| Crystal | Symmetry | Case | Theory | Result | lab value |
|---|---|---|---|---|---|
| cubic aluminum phosphide | - | - | rSCAN | hole effective mass (harmonic mean over directions) 0.362 m_0 | - |
| HfSi5C6 | P3m1 | - | SevenNet-0 (machine-learned potential) | Hill-averaged shear modulus GH 79.72 GPa; aggregate Young's modulus Y (VRH) 211.9 GPa; elastic tensor component C11 360.4 GPa; elastic tensor component C12 144.0 GPa; elastic tensor component C13 113.8 GPa; elastic tensor component C33 396.6 GPa | - |
| ordered AlTa0.5Nb0.5N2O | P1 | biaxial ε∥ = +2%, (001) plane | HSE06@PBE | calculated bandgap energy 4.20 eV | - |
| ordered Ga0.5Al0.5P | R3m | biaxial ε∥ = +3%, (0001) plane | PW91 | energy difference ΔE with respect to the unstrained lattice 20.42 meV atom⁻¹; average in-plane stress (tensile positive) 4.980 GPa | - |
| fcc silver | - | - | GGA-PBE | ν_VRH 0.363; longitudinal acoustic velocity (polycrystalline average) 3.574 km/s; polycrystalline shear wave velocity 1.655 km/s; θD from the mean sound velocity 212.5 K | Poisson's ratio = 0.38 (298 K), longitudinal speed of sound = 3704 m/s (isotropic, derived from tabulated elastic moduli), transverse speed of sound = 1.61 km/s (polycrystal, 295 K), Debye temperature = 220 K (fcc) |
| ordered Ge0.75Si0.25 | P-3m1 | biaxial ε∥ = -1%, (11-20) plane | LDA | wavenumber of the lowest-lying optical phonon at the Brillouin zone centre (negative if imaginary) 48.64 1/cm | - |
| TaVCN | P-6 | cell parameters taken from TaNbCN | GGA-PBEsol | DOS within ~0.4 eV of EF 0.444 states/eV per atom | - |
| HgZnS2 | P-6m2 | - | MACE-MPA-0 (machine-learned potential) | wavenumber of the lowest-lying optical phonon at the Brillouin zone centre (negative if imaginary) -187.0 1/cm | - |
| Na5AgTe3 | P-62m | - | HSE06@PBE | calculated direct band gap 1.381 eV | - |
| PdAuAg2 | Pmm2 | - | GGA-PBEsol | Hill-averaged shear modulus GH 43.99 GPa; aggregate Young's modulus Y (VRH) 120.4 GPa; ν_VRH 0.369; longitudinal acoustic velocity (polycrystalline average) 3.979 km/s; polycrystalline shear wave velocity 1.813 km/s; θD from the mean sound velocity 241.0 K | - |
| WTi2V2C5 | R3m | biaxial ε∥ = +1.6%, (0001) plane | GGA-PBE | lattice parameter a 3.069 Å; cell length c 36.70 Å; crystallographic density Dx 7.347 g/cm3; average nearest-neighbor distance 2.143 Å; shortest C–neighbor distance in the first coordination shell 2.091 Å; longest C bond length in the first coordination shell 2.187 Å | - |
| ordered Mg0.75Cd0.25O | Pm-3m | biaxial ε∥ = +1%, (110) plane | GGA-PBEsol | energy difference ΔE with respect to the unstrained lattice 1.856 meV atom⁻¹; average in-plane stress (tensile positive) 3.028 GPa | - |